Task: estimate the r2SCAN+U result for Sr5La5CuNi4O20 in P1.
Answer: K_0 145 GPa

Task: estimate the DFT-r2SCAN result for PaSbO5 in Cmce.
Answer: K_0 126 GPa

Q: What does r2SCAN+rVV10 give for La4Au2O in Cmce?
A: The K_0 is 70 GPa.

Task: estimate the DFT-r2SCAN result for Nb5C2 in C2/c.
Answer: K_0 221 GPa

Experimentally, SrFeO3 (Pm-3m) has a bulk modulus of 146 GPa.
Q: What does r2SCAN+U give for perovskite SrFeO3?
A: The K_0 is 165 GPa.

Q: What does DFT-r2SCAN give for Mg2InPN4 in Pc?
A: The K_0 is 154 GPa.

Task: estimate the r2SCAN+rVV10 result for MnRh7Se36Cl24 in P1.
Answer: K_0 17 GPa

Task: estimate the r2SCAN+U result for Na2MnSiO4 in Pc.
Answer: K_0 79 GPa

Task: estimate the DFT-r2SCAN result for W7Mo24Ge in Fm-3m.
Answer: K_0 279 GPa

Q: What does DFT-r2SCAN give for TbNi2In in Pmma?
A: The K_0 is 99 GPa.

Task: estimate the DFT-PBEsol result for HfIrGe in Pnma.
Answer: K_0 213 GPa

Task: estimate the DFT-r2SCAN result for ErPtGa in Pnma.
Answer: K_0 128 GPa

Task: estimate the DFT-PBEsol result for Fe2Co3Ga in P-3m1.
Answer: K_0 214 GPa

Task: estimate the DFT-r2SCAN result for Ti2WPd in P4/mmm.
Answer: K_0 183 GPa

Q: What does DFT-r2SCAN give for LiSrGaN2 in P21/c?
A: The K_0 is 94 GPa.

Q: What does r2SCAN+rVV10 give for In15CrSe16S8 in Cm?
A: The K_0 is 18 GPa.

Q: What does DFT-r2SCAN give for Tl16Hg7TcTe16 in P1?
A: The K_0 is 14 GPa.

Task: estimate the r2SCAN+rVV10 result for BaRhBi2 in Cmcm.
Answer: K_0 60 GPa

Q: What does DFT-r2SCAN give for Ba3Nb2O7 in I4/mmm?
A: The K_0 is 142 GPa.

Q: What does DFT-r2SCAN give for Ca2RuO4 in Pbca?
A: The K_0 is 138 GPa.

Q: What does DFT-r2SCAN give for LiCuIrO4 in Imma?
A: The K_0 is 103 GPa.

Q: What does DFT-PBEsol give for Sc5HfN4 in C2/m?
A: The K_0 is 153 GPa.

As measured, HfN (Fm-3m) has a bulk modulus of 306 GPa (rock salt, from single-crystal elastic constants).
Task: estimate the DFT (LDA) result for B1 HfN.
Answer: K_0 303 GPa

Task: estimate the r2SCAN+rVV10 result for CoIrSb4C6O6F26 in P1.
Answer: K_0 13 GPa

Experiment gives Mn2SiO4 (Pnma) a bulk modulus of 128 GPa (olivine, single crystal, 298 K, adiabatic).
Q: What does r2SCAN+U give for tephroite (Mn2SiO4)?
A: The K_0 is 129 GPa.

Q: What does r2SCAN+rVV10 give for ordered In0.875Al0.125Sb in F-43m?
A: The K_0 is 47 GPa.

Q: What does DFT-r2SCAN give for GdPdCu4 in F-43m?
A: The K_0 is 130 GPa.

Q: What does DFT-r2SCAN give for Sr3WO6 in P21/c?
A: The K_0 is 117 GPa.

Task: estimate the DFT-r2SCAN result for CrB-type HfPt.
Answer: K_0 190 GPa

Q: What does r2SCAN+U give for SrMo(PO4)2 in C2/m?
A: The K_0 is 72 GPa.

Q: What does DFT-r2SCAN give for ZrFe3Ge2 in Pnma?
A: The K_0 is 138 GPa.

Q: What does DFT-r2SCAN give for Os5ZnSi4 in P4/mmm?
A: The K_0 is 284 GPa.